Simulation summary

DFT (r2SCAN) gives B1 Pd2 in #58 an atomic volume of 12.7 Å³ per atom. Measurements on it find a volume of 12.47 Å³/atom (diffraction).
DFT (r2SCAN) predicts that MoRh3Zn2 in P4/mmm has a formation energy from the elements of -0.36 eV atom⁻¹.
HISS predicts that Ti-site Pb (site 3 of 3) in N7 Ti5 Zr2 in #166 (6.67% Pb doping) (remark: doubtful: the cells may differ in a second way, such as a distortion that only some of them made, so their differences needn't come from the stated change) has a DOS near EF (about ±0.4 eV) of 0.192 states/eV per atom.
DFT-PBEsol predicts that the (010) surface of LiAlSe2 in Pna21 (16.5 Å film) has a conduction band minimum below the vacuum level of 3.28 eV.
DFT-PBEsol gives a neutral Co-on-Al antisite (12-fold site) in Al5 Co2 Ti1 in #139 (calculated in a cell of 32 atoms) an average outward breathing displacement of the defect's nearest neighbours of -0.044 Å and a max. displacement of host atoms of 0.063 Å.
hybrid DFT (HSE06) predicts that Si-site Al (site 1 of 2) in C2 Hf1 Si1 in #186 (8.33% Al doping) (remark: doubtful: differences from other cells or methods may come from unequal k-meshes, smearings or other settings) has a theoretical largest energy gap near the Fermi level of 1.110 eV.
DFT (r2SCAN) gives a sheet of Pt2 S1 Se5 V1 in #8 (1 layer thick) (remark: doubtful: it includes the strain energy of another functional's geometry) a formation energy from the elements of -0.54 eV atom⁻¹.
DFT (r2SCAN) predicts that the As1 Sc3 Te2 (010) surface in #15 (d_slab = 6.0 Å) has a theoretical band gap of 0.00 eV.
DFT-PBEsol predicts that Co4 Cu1 Sc5 in #123 has a DOS near EF (about ±0.2 eV) of 0.522 states/eV per atom, a G_VRH of 54.66 GPa, an isotropic Young's modulus in the Voigt–Reuss–Hill (VRH) scheme of 142.7 GPa, an elastic modulus C11 of 201.7 GPa, an elastic modulus C12 of 86.90 GPa and an elastic modulus C13 of 82.60 GPa.
SevenNet-0 (machine-learned potential) predicts that the Ca4 In2 O1 (001) surface in #141 (d_slab = 13.7 Å) has a surface energy of 0.40 J/m^2.
hybrid DFT (HSE06) gives the Sb1 Ta1 Ti1 (100) surface in #139 (d_slab = 6.0 Å) a vacuum work function of 4.22 eV.
rVV10 predicts that a sheet of Re2STe3 in P-1 (1 layer) has a cleavage energy of 0.44 J/m^2.
DFT-PBEsol gives Bi1 Sb3 Te6 in #5 a cell length a of 7.562 Å, a lattice constant b of 22.45 Å and a lattice parameter c of 4.411 Å.
SevenNet-0 (machine-learned potential) predicts that Ca1 Rh5 Y4 in #123 has a formation energy from the elements of -0.78 eV atom⁻¹.
HSE06+D3(BJ) gives Se-site Bi (site 4 of 6) in Hf3 S2 Se6 Ti1 in #156 (1 of 18 replaced) a theoretical electronic gap between occupied and empty levels of 0.000 eV.
r²SCAN+D3(BJ) predicts that a sheet of Mo2 Re1 S8 W1 in #8 (1 layer thick) has a cleavage energy of 0.44 J/m^2.